Computed values

| formula | space group | system | method | remark | result | expt. |
|---|---|---|---|---|---|---|
| LiScCoF$_{6}$ | P4$_{2}$nm | - | PBE+U | - | ΔE$_{f}$ -3.41 eV/atom | - |
| In$_{2}$Al$_{4}$N$_{5}$P | P3m1 | +1% isotropic strain within the (0001) plane | LDA | - | near-Fermi-level density of states (DOS, window half-width ≈ 0.4 eV) 0.042 states/eV per atom | - |
| SrGeTeS$_{6}$ | P-31c | - | PET-OMAD-S (machine-learned potential) | - | bulk elastic modulus 49 GPa | - |
| W$_{3}$MoO$_{12}$ | P4/mmm | +2% isotropic strain within the (110) plane | LDA | - | a-axis lattice constant 7.589 Å; unit-cell edge length c 3.862 Å; ρ$_{calc}$ 6.272 g/cm3; mean nearest-neighbour distance 1.904 Å; smallest first-neighbour distance of oxygen 1.892 Å; maximum first-shell O–neighbour separation r$_{max}$ 1.931 Å | - |
| scandium(III) oxide | R-3c | fixed In$_{2}$O$_{3}$ cell | GGA-PBEsol | without LO-TO splitting | highest phonon wavenumber at q = 0 (without LO–TO splitting) 554 1/cm | unstrained Sc2O3 (Ia-3): highest zone-centre phonon 669 cm⁻¹ (powder, Raman) |
| W$_{3}$Mo$_{3}$Co$_{7}$ | R3m | - | r²SCAN | - | magnetic moment per atom 0.86 μ_B/atom | - |
| CsGeClI2 | Pmmm | - | GGA-PBE | without LO-TO splitting | highest phonon wavenumber at q = 0 (without LO–TO splitting) 137 1/cm | - |
| cubic perovskite yttrium orthoaluminate | Pm-3m | under 10 GPa pressure | HSE06@PBE | - | theoretical E$_{gap}$ 4.77 eV | - |
| NbVCo$_{3}$Cu$_{3}$ | P-4m2 | - | GGA-PBE | doubtful: it includes the strain energy of another functional's geometry | ΔE$_{f}$ 0.11 eV/atom | - |
| AgSnN | P6$_{3}$mc | - | PBE+D2 | - | near-Fermi-level density of states (DOS, window half-width ≈ 0.2 eV) 0.043 states/eV per atom | - |
| niobium oxide arsenate | P4/nmm | - | GGA-PBE | - | theoretical E$_{g}$ (direct) 3.176 eV | - |
| LiScSTe | Pmm2 | - | GGA-PBE | without LO-TO splitting | highest phonon wavenumber at q = 0 (without LO–TO splitting) 386 1/cm | - |
| TaNb$_{3}$C$_{4}$ | Cmmm | - | GGA-PBE | - | ΔE$_{f}$ -0.63 eV/atom | - |
| TaCo | P-6m2 | - | r²SCAN | - | near-Fermi-level density of states (DOS, window half-width ≈ 0.2 eV) 0.931 states/eV per atom; average band velocity magnitude at E$_{F}$ 3.309 10⁵ m/s; near-E$_{F}$ spin polarization -27.55 %; maximum local spin moment 1.248 μ_B | - |
| KScTi2O6 | Amm2 | - | r²SCAN | doubtful | CBM effective mass 2.12 m_0 | - |
| AuAgSn$_{3}$ | C2 | uniaxial [100] strain of +3% | GGA-PBE | - | near-Fermi-level density of states (DOS, window half-width ≈ 0.2 eV) 0.393 states/eV per atom | - |
| CdZnSSe | P3m1 | fixed HgZnSSe cell | LDA | - | CBM effective mass 0.08 m_0 | - |
| GaB3N3P | Pmm2 | - | PBE+D3(BJ) | - | ΔE$_{f}$ -0.36 eV/atom | - |
| stishovite (silicon dioxide) | P4$_{2}$/mnm | - | BKS (force field) | - | V/N 7.6 Å³/atom | volume 7.75 Å³/atom (diffraction) |
| KYTiO$_{4}$ | P4/nmm | - | MACE-MPA-0 (machine-learned potential) | without LO-TO splitting | highest phonon wavenumber at q = 0 (without LO–TO splitting) 847 1/cm | - |
| Y$_{3}$Si$_{6}$N$_{11}$ | P4bm | uniaxial [001] strain of +2% | GGA-PBE | - | CBM effective mass 0.94 m_0 | - |
| V$_{2}$Sn$_{3}$S$_{8}$Se$_{2}$ | P3m1 | - | PBE+D3(BJ) | - | a-axis lattice constant 3.557 Å; unit-cell edge length c 28.36 Å; ρ$_{calc}$ 4.661 g/cm3; mean nearest-neighbour distance 2.517 Å; smallest first-neighbour distance of tin 2.550 Å; maximum first-shell Sn–neighbour separation r$_{max}$ 2.664 Å | - |
| LaYAl$_{2}$O$_{6}$ | R32 | -1.2% isotropic strain within the (0001) plane | GGA-PBEsol | doubtful | CBM effective mass 1.18 m_0 | - |
| cubic BZO | Pm-3m | - | GGA-PBE | doubtful | lowest optical phonon frequency at Γ (imaginary shown as negative) 97.22 1/cm | - |
| ZrVCN | P4/mmm | fixed ZrNbCN cell | MACE-MPA-0 (machine-learned potential) | - | Voigt–Reuss–Hill shear modulus 126.4 GPa; E$_{VRH}$ 305.5 GPa; C$_{11}$ 376.5 GPa; C$_{12}$ 103.5 GPa; C$_{13}$ 77.65 GPa; C$_{33}$ 311.1 GPa | - |
| tetragonal zirconium trialuminide | - | - | GGA-PBEsol | - | V/N 17.1 Å³/atom | volume 17.34 Å³/atom (diffraction) |
| HfTaCSi | R3m | - | PET-OMat-S (machine-learned potential) | - | C$_{44}$ 22.55 GPa; Poisson's ratio (Voigt–Reuss–Hill average) 0.387; longitudinal acoustic velocity (polycrystalline average) 4.595 km s⁻¹; transverse wave speed c$_{T}$ in a polycrystalline solid 1.974 km s⁻¹; θ$_{D}$ from elastic constants 270.4 K | - |
| GeSiN$_{2}$O | P2$_{1}$ | -1% isotropic strain within the (100) plane | GGA-PBE | - | a-axis lattice constant 5.429 Å; b 4.976 Å; unit-cell edge length c 5.374 Å; ρ$_{calc}$ 3.697 g/cm3; mean nearest-neighbour distance 1.704 Å; smallest first-neighbour distance of oxygen 1.639 Å | - |
| 8H-silicon carbide | - | +1% strain along [1-100], no Poisson relaxation | GFN1-xTB (tight binding) | - | theoretical E$_{g}$ (direct) 2.826 eV | unstrained SiC (3C, F-43m): smallest direct gap 5.8 eV (X5v-X1c critical point transition, assigned with band calculation, reflectivity) |
| Ru$_{3}$CoNi$_{8}$ | Pmmm | - | PET-OMat-S (machine-learned potential) | - | Voigt–Reuss–Hill shear modulus 86.59 GPa; E$_{VRH}$ 226.8 GPa | - |
| Cs$_{2}$BrI | P4/mmm | - | BLYP | - | bulk elastic modulus 10 GPa | - |
| Mn$_{3}$SnC | Pm-3m | +2.4% isotropic strain within the (111) plane | WC | - | near-Fermi-level density of states (DOS, window half-width ≈ 0.2 eV) 0.788 states/eV per atom; near-E$_{F}$ spin polarization -36.47 %; maximum local spin moment 1.046 μ_B | Mn3SnC (Pm-3m): ordered moment 2.3 μB (for Mn, give or take 0.1, the larger of two different Mn moments, at 6 K, by neutron diffraction, on a powder) |